Simulation summary

With optPBE-vdW, we obtain for Mg2PbI6 (C2/m) a computed smallest direct gap of 3.145 eV.
Calculations on MgZn2SSe2 (No. 156) (at the lattice parameters of MgCd2SSe2) with PBEsol yield a computed smallest direct gap of 1.074 eV.
Calculations on ScCuO2 (P-421m) with GW (G0W0@r²SCAN) yield a computed smallest direct gap of 1.772 eV. When ScCuO2 (3-layer polytype, R-3m) is measured, the optical gap is 3.88 eV (powder, UV-vis absorption spectra).
With DD-PBE0, we obtain for RbCdBiI6 (No. 149) a computed smallest direct gap of 4.253 eV.
Calculations on CdHgS2 (C2) (+2.4% biaxial strain in the (010) plane, other dimensions held) with HSE06 yield a computed smallest direct gap of 1.697 eV.
Calculations on Ca4As2HBr (No. 166) (at the lattice parameters of Sr4As2HBr) with rSCAN yield a computed smallest direct gap of 2.202 eV.
Calculations on ordered In0.25Al0.75P0.5As0.5 (No. 8) with r2SCAN yield a computed smallest direct gap of 2.158 eV.
Calculations on MgInAlO4 (No. 160) (uniaxial strain ε = +1% along [0001]) with HSE06 yield a computed smallest direct gap of 4.498 eV.
With r2SCAN, we obtain for Ga2SeTe2 (No. 9) ((010) in-plane biaxial strain of -1.5%) a computed smallest direct gap of 1.431 eV. As measured, unstrained Ga2SeTe2 (defect zincblende with ordered vacancy planes, F-43m) has a band gap of 1.22 eV (optical transmission and reflectance).
Calculations on ordered Cs0.25Rb0.75Sr0.5Ca0.5As (No. 42) with LMBJ yield a computed smallest direct gap of 2.384 eV.
Calculations on BaAlGaSe4 (Ama2) (+1.5% uniaxial strain along [001]) with HSE06 yield a computed smallest direct gap of 3.502 eV.
Calculations on SnGe2SiTe8 (P-4) with HSE06 yield a computed smallest direct gap of 1.258 eV.
With HISS+SOC, we obtain for Ba2LiO2Br (R-3m) (on the lattice of Sr2LiO2Br) a computed smallest direct gap of 5.804 eV.
With DD-r²SCANH, we obtain for Ra4SrO5 (No. 87) a computed smallest direct gap of 4.351 eV.
Calculations on Ga2AlNP2 (I-4m2) (-1.5% uniaxial strain along [001]) with PBEsol yield a computed smallest direct gap of 0.735 eV.
With HSE06, we obtain for Mg2YNbO6 (No. 146) a computed smallest direct gap of 5.443 eV.
With rMS-RPBEl, we obtain for ZnSiN2 (No. 166) (uniaxial strain ε = +1% along [11-20]) a computed smallest direct gap of 2.926 eV.
With PBEsol, we obtain for Cs6OTe2 (Fm-3m) a computed smallest direct gap of 1.698 eV.
Calculations on ordered Sc0.75Ga0.25N (No. 139) (external pressure of 2.5 GPa) with HSE06 yield a computed smallest direct gap of 1.613 eV.
Calculations on Y2Ga2AlN5 (No. 160) with vdW-DF yield a computed smallest direct gap of 1.871 eV.
With DD-r²SCANH, we obtain for LiCuTe (No. 216) a computed smallest direct gap of 2.146 eV.
With r²SCAN+D3(BJ), we obtain for fluorite-type SrCl2 (uniaxial strain ε = -1.6% along [110]) a computed smallest direct gap of 5.974 eV. Measurements on unstrained SrCl2 (Fm-3m) find a band gap of 7.5 eV.
With LDA, we obtain for ScBi2SbS6 (No. 1) (uniaxial strain ε = -1.2% along [001]) a computed smallest direct gap of 1.621 eV.
Calculations on OsSbS (P21/c) (on the lattice of FeSbS) with HSE06 yield a computed smallest direct gap of 2.358 eV. In the lab, unstrained OsSbS (P21/c) shows a band gap of 1.2 eV (powder, 300 K, handbook value).